First-principles data

PBE+D3(BJ) predicts that GaTeCl (Pnnm) has an atomic volume of 28.3 Å³ per atom. In the lab, it shows a volume of 28.80 Å³/atom (diffraction).